Within PET-OMAD-S (machine-learned potential), BiIr₂Ti₂Sb (P4̄m2) (remark: without LO-TO splitting) is found to have a highest zone-center phonon frequency of 265 cm-1.
Within LDA, NaCu3Se2 (P-3m1) (remark: doubtful: it relaxed to a cell whose proportions differ from the given one's by over 8%; without LO-TO splitting) is found to have a highest zone-center phonon frequency of 376 cm-1.
LiAuTiMg (F4̄3m) was studied in GGA-PBEsol (remark: without LO-TO splitting), where its highest zone-center phonon frequency equals 388 cm-1.
Within PET-OMat-S (machine-learned potential), YZrB4 (P6/mmm) (remark: without LO-TO splitting) is found to have a highest zone-center phonon frequency of 719 cm-1.
Within r2SCAN+D3(BJ)-ATM, CsMgH2F (P4/mmm) (remark: without LO-TO splitting) is found to have a highest zone-center phonon frequency of 901 cm-1.
Ti₂ZrLuP₂ (I4mm) was studied in r²SCAN (remark: without LO-TO splitting), where its highest zone-center phonon frequency equals 356 cm-1.
geikielite (MgTiO3) (R-3) (-1.2% uniaxial strain along [1-100]) was studied in r²SCAN (remark: without LO-TO splitting), where its highest zone-center phonon frequency equals 722 cm-1. Experimentally, unstrained MgTiO3 (R-3) has a highest zone-centre phonon of 714 cm⁻¹ (powder, 293 K, Raman spectroscopy).
Within HSE06+D3(BJ), TaSe₂ (R3̄m) (+3% biaxial strain parallel to (0001), zero out-of-plane strain) (remark: without LO-TO splitting) is found to have a highest zone-center phonon frequency of 273 cm-1.
In₄NP₂As (Pmm2) was studied in GGA-PBEsol (remark: without LO-TO splitting), where its highest zone-center phonon frequency equals 393 cm-1.
AlInNi₂Pt₂Ti₂ (P4̄m2) (under uniaxial strain of +1% in the [001] direction, other dimensions fixed) was studied in r²SCAN (remark: without LO-TO splitting), where its highest zone-center phonon frequency equals 323 cm-1.
Within GGA-PBEsol, ZrNiZnAl (P-6m2) (remark: without LO-TO splitting) is found to have a highest zone-center phonon frequency of 340 cm-1.
Within r²SCAN, GaIn₂Zr (I4/mmm) (under 1.5 GPa pressure) (remark: without LO-TO splitting) is found to have a highest zone-center phonon frequency of 196 cm-1.
NbYO₄ (C2/m) was studied in GGA-PBEsol (remark: without LO-TO splitting), where its highest zone-center phonon frequency equals 836 cm-1. Experiment gives NbYO4 (M fergusonite (monoclinic), C2/c) a highest zone-centre phonon of 832 cm⁻¹ (Raman-active modes only, Raman spectroscopy).
Within PET-OMat-S (machine-learned potential), ZnNiH3 (Pm-3m) (remark: without LO-TO splitting) is found to have a highest zone-center phonon frequency of 1305 cm-1.
Within GGA-PBEsol, Ni₃IrHf₂ (R3̄m) (remark: without LO-TO splitting) is found to have a highest zone-center phonon frequency of 349 cm-1.
Within rev-vdW-DF2, BeSe (P4/nmm) (remark: without LO-TO splitting) is found to have a highest zone-center phonon frequency of 603 cm-1. In experiments on BeSe (F-43m), the highest zone-centre phonon is 501 cm⁻¹ (film, Raman scattering).